Calculations on GaCuNi2 (P4/mmm) (+2.25% shear, axes [110] and [001]) with hybrid DFT (HSE06) (remark: doubtful) yield an avg. Fermi velocity vF of 5.641 10⁵ m/s.
Calculations on LiAlS2 (lithium aluminum disulfide) (R-3m) with DFT (LDA) (remark: doubtful: it includes the strain energy of another functional's geometry) yield a formation energy per atom of -1.39 eV/atom.
With r2SCAN+D3(BJ), we obtain for BaSr3Mg2As2P2 (Cm) (remark: doubtful: it includes the strain energy of another functional's geometry) a formation energy per atom of -1.25 eV/atom.
With rVV10, we obtain for PtTe2 (platinum ditelluride) (P-3m1) a cell volume per atom of 26.6 Å³ per atom. Measurements on it find a volume of 24.43 Å³/atom (diffraction).
Calculations on Ni2Ag2SnSb (P4mm) with r2SCAN+rVV10 (remark: doubtful) yield a mean density of states in a window of roughly ±0.2 eV centred on EF of 0.416 states/eV per atom.
Calculations on KBiSSe (R3m) with PET-OMAD-S (machine-learned potential) yield a c44 of 24.65 GPa, a Poisson's ratio νH in the Hill approximation of 0.245, a polycrystalline P-wave velocity of 3.529 km s⁻¹, a polycrystalline transverse sound velocity of 2.050 km s⁻¹ and a ΘD (elastic) of 222.5 K.
With DFT (PBEsol), we obtain for InZnAgTa (P4mm) a bulk elastic modulus of 131 GPa.
With hybrid DFT (HSE06), we obtain for IrPt3Si2 (P-4m2) a cell volume per atom of 15.0 Å³ per atom.
With hybrid DFT (HSE06), we obtain for OsSc2Ca3 (P4/mmm) a cell volume per atom of 28.7 Å³ per atom.
With PBEsol+D3(BJ), we obtain for Ga2GeSe (I-42d) a cell volume per atom of 23.2 Å³ per atom.
With hybrid DFT (HSE06), we obtain for KLiTlSb (R3m) a computed bandgap of 0.61 eV.
Calculations on CaSrBaTeO6 (Cm) with SevenNet-0 (machine-learned potential) (remark: without LO-TO splitting) yield a top zone-centre optical mode of 702 1/cm.
Calculations on ordered CdSe0.625Te0.375 (P3m1) with DFT (r2SCAN) yield a cell volume per atom of 31.2 Å³ per atom.
Calculations on AlWMo (I4mm) with DFT (PBEsol) yield a computed bandgap of 0.00 eV.
Calculations on AuSr2 (Pnnm) (-1.2% (010) biaxial strain) with OFR2 yield a cell volume per atom of 39.7 Å³ per atom.
Calculations on ZrTiB4 (Immm) with DFT (LDA) yield a formation energy per atom of -1.07 eV/atom.
With hybrid DFT (HSE06), we obtain for AlCo2La2 (Immm) a formation energy per atom of 0.01 eV/atom.
With DFT (LDA), we obtain for GaRuMg (Pmmm) a lowest zone-center optical phonon frequency (negative if imaginary) of 142.3 1/cm.
Calculations on CuRu2 (R32) (at the lattice parameters of Ru2Pt) with DFT (PBEsol) yield a c-axis resistivity–mean free path product of 9.918 10⁻¹⁶ Ω m².
With DFT (PBEsol), we obtain for CdTl2Pd6Pt3 (C2/m) a formation energy per atom of -0.17 eV/atom.
Calculations on Al3Au5AgZr3 (Imm2) with r2SCAN+rVV10 yield a cell volume per atom of 17.9 Å³ per atom.
With DFT (r2SCAN), we obtain for AgInSrSe3 (Cmcm) (at the lattice parameters of SrYAgSe3) a computed Eg (direct) of 0.364 eV.
Calculations on RuTa5 (C2/m) with PET-OMat-S (machine-learned potential) yield a cell volume per atom of 17.4 Å³ per atom.
Calculations on PbGeO4 (I-4m2) (on the lattice of SnGeO4) with hybrid DFT (HSE06) yield a computed Eg (direct) of 2.790 eV.